[Tersoff (force field)] CSi₇ in Amm2, +0.5% strain applied along the [010] axis: V/N = 17.2 Å^3/atom
[revTPSS] TeO₂ in P4₃2₁2: V/N = 14.7 Å^3/atom [experimental value: volume = 14.66 Å³/atom (diffraction)]
[rigid-ion Morse (force field)] ordered Si₀.₇₅Ge₀.₂₅O₂ in R3̄: V/N = 8.2 Å^3/atom
[GFN1-xTB (tight binding)] Pb2Bi2Se5 in P-3m1, +2% biaxial strain in the (0001) plane: V/N = 26.2 Å^3/atom